Simulation summary

GGA-PBEsol run on Os2Mg2P (P4/mbm) finished: c33 = 206.0 GPa, c44 = 41.90 GPa, VRH Poisson's ratio = 0.326, speed of sound (longitudinal, polycrystalline) = 5.005 km s⁻¹, transverse acoustic velocity vT in polycrystalline form = 2.546 km s⁻¹, θD^el = 337.4 K
r²SCAN run on GeSi4C4Sn (I-4), +0.75% uniaxial strain along [001] finished: atomic volume = 13.2 A^3/atom
AM05 run on Al4Pt2Co (R-3m), -1.2% biaxial strain in the (0001) plane finished: atomic volume = 14.3 A^3/atom
GGA-PBEsol run on Ga2Al3P3Bi2 (Imm2) finished: ΔEf = -0.18 eV atom⁻¹
r²SCAN run on PdY3Mg3Si2 (P-62m) finished: electron-phonon resistivity at 300 K = 43.6 uOhm cm
PBEsol+SOC run on MnPdLaGe2 (I-4m2), at 5 GPa finished: calculated Eg = 0.00 eV
PBEsol+DMFT run on Sn2Co (I4/mcm) finished: long-time d-shell moment in the paramagnet (maximum over sites) = 0.183 μ_B, largest instantaneous d-electron local moment = 1.392 μ_B, quasiparticle mass enhancement 1/Z = 1.357
HSE06+BSE run on Na2SnTeO6 (R3), -1% uniaxial strain along [0001] finished: electron–hole binding energy of the lowest direct excitonic state = 0.858 eV, real part of the complex refractive index at 589 nm with excitonic effects = 1.913
r²SCAN run on CoNb4 (Fmmm) finished: electronic density of states near the Fermi level (within about 0.2 eV) = 1.138 states/eV per atom
GGA-PBEsol run on Hf3Ga (Pm-3n) finished: atomic volume = 19.4 A^3/atom
HSE run on ZnSnS2 (R-3m) (remark: without LO-TO splitting) finished: highest-frequency Γ mode without LO–TO splitting = 263 1/cm
AM05 run on Rh2MgCaO2 (Fmmm) finished: calculated Eg = 0.00 eV
r²SCAN run on InAl2N2P (Cm) finished: electronic density of states near the Fermi level (within about 0.4 eV) = 0.058 states/eV per atom
r2SCAN+D3(BJ)-ATM+SOC run on rock-salt HfN, -1% biaxial strain in the (111) plane finished: calculated Eg = 0.00 eV [experiment: unstrained HfN (Fm-3m): band gap = 0 eV (a metal, no gap)]
DD-r2SCANH run on wurtzite ZnO (P63mc) finished: calculated Eg = 3.35 eV [experiment: band gap = 3.34 eV]
SevenNet-l3i5 (machine-learned potential) run on Eu2O2Se (P-3m1), -3% uniaxial strain along [11-20], other dimensions held finished: lowest zone-centre optic mode frequency (negative when imaginary) = 90.08 1/cm
BEEF-vdW run on ZnHg3SeTe3 (Pm) finished: calculated Eg = 0.00 eV
vdW-DF3-opt1 run on Ga2AgHf (P4/mmm), on the lattice of NbAgGa2 finished: electronic density of states near the Fermi level (within about 0.2 eV) = 0.315 states/eV per atom
HSE run on In4Se5S (Pm) (remark: without LO-TO splitting) finished: highest-frequency Γ mode without LO–TO splitting = 332 1/cm
r2SCAN+SOC run on Hf3ZrSn2 (P-4m2) finished: atomic volume = 22.4 A^3/atom
OFR2 run on Al2IrRu3Ti2 (P4/mmm) finished: electronic density of states near the Fermi level (within about 0.2 eV) = 0.297 states/eV per atom
PET-OMat-S (machine-learned potential) run on Bi-I, +3% uniaxial strain along [1-100], other dimensions held finished: lowest zone-centre optic mode frequency (negative when imaginary) = 75.58 1/cm
GGA-PBEsol run on Cu3TlSeS (C2/m) finished: atomic volume = 18.1 A^3/atom
DSH run on CuNa2RbO2 (I4/mmm), on the lattice of CsNa2CuO2 finished: calculated Eg = 5.20 eV
GGA-PBEsol run on Pb5Sn3O12 (P1), +0.5% biaxial strain in the (001) plane finished: atomic volume = 14.8 A^3/atom
ωB97X run on SnGeSi6 (Pmm2), at 2 GPa finished: calculated Eg = 5.11 eV
GW (G0W0@r2SCAN) run on Zn2HgCdSe4 (I-4) finished: calculated Eg = 1.39 eV
GGA-PBEsol run on Ca4LaB3O10 (Cm), at 2.5 GPa finished: atomic volume = 12.4 A^3/atom [experiment: Ca4LaB3O10 (Cm) at ambient pressure: volume = 13.01 Å³/atom (diffraction)]
r2SCAN0 run on AgRbS (P4/nmm) finished: calculated Eg = 2.64 eV
r²SCAN run on In4S4TeSe (Imm2) finished: static dielectric constant κ = 7.8
r2SCAN+D3(BJ) run on HfTe2Se (P21/m) finished: electronic density of states near the Fermi level (within about 0.4 eV) = 0.227 states/eV per atom, frequency of the highest optical mode at Γ in the computed cell = 206.5 1/cm, energy of mixing ΔE_mix (reference states: HfSe3 and HfTe3, both in space group P21/m) = 5.808 meV/atom
GGA-PBEsol run on MnP-type ZrTe (Pnma) finished: ΔEf = -0.95 eV atom⁻¹